Benchmark for CaHPO4 (P1)

Volume
- calculated, r2SCAN: 11.05 Å³/atom
- experiment: 11.05 Å³/atom (diffraction)